With DFT (PBEsol), we obtain for monoclinic OsRbCsO2F4 (Cm) (remark: doubtful) an ε_∞ (isotropic average) of 2.709 and a directionally averaged long-wavelength refractive index of 1.646.
With r2SCAN meta-GGA, we obtain for Ba2HFI2 (P-4m2) (remark: without LO-TO splitting) an ω_max(Γ) of 777 cm⁻¹.
With PBEsol+D3, we obtain for Ag4CuAu3P4 (I-42m) a DOS near E_F (about ±0.4 eV) of 0.370 states/eV per atom.
Calculations on cubic Cu4PtNb (F-43m) (+1.6% equibiaxial strain in (110)) with MACE-MPA-0 (machine-learned potential) (remark: without LO-TO splitting) yield an ω_max(Γ) of 309 cm⁻¹.
With r2SCAN meta-GGA, we obtain for orthorhombic Cr4N (Cmmm) a D_calc of 7.151 g/cm3, an average distance from each atom to its closest neighbor of 1.922 Å, a cell length a of 5.532 Å, a length of lattice vector b of 6.840 Å, a cell parameter along the c axis of 2.725 Å and an average distance from the Cr site to the atoms in its nearest-neighbour shell of 1.926 Å.
Calculations on triclinic Ba2Au2Na2TeSe3 (P1) with DFT (PBEsol) yield a ΔE_f of -1.12 eV per atom.
Calculations on monoclinic CdZn2Mg2S5 (Cm) with PET-OMAD-S+D3(BJ) (machine-learned potential) yield an isotropic aggregate V_S of 2.440 km/s and a Debye temperature from elastic constants of 296.8 K.
With r2SCAN meta-GGA, we obtain for monoclinic YLaTe2F2 (P2/m) a ΔE_f of -2.88 eV per atom.
With RS-DDH, we obtain for hexagonal rubidium hydride (P63/mmc) (keeping the CsH lattice) a calculated E_g of 5.39 eV. Measurements on unstrained RbH (Fm-3m) find a band gap of 4.91 eV (powder, optical transmission).
Calculations on Nb5WC3 (P3m1) with r2SCAN+SOC yield a volume of 13.8 Å³ per atom.
Calculations on tetragonal AgRhMg4 (P4/mmm) (at 1.5 GPa) with HSE06 hybrid DFT yield a softest optical mode frequency at q = 0 (negative if unstable) of 68.07 cm⁻¹.
With DFT (PBEsol), we obtain for monoclinic Al4AgZnAu4Sr2 (C2/m) a ΔE_f of -0.53 eV per atom.